First-principles data

## brannerite-type ZnV2O6
HSE06 results
calculated band gap: 3.79 eV
measured: band gap = 2.09 eV (powder, diffuse reflectance)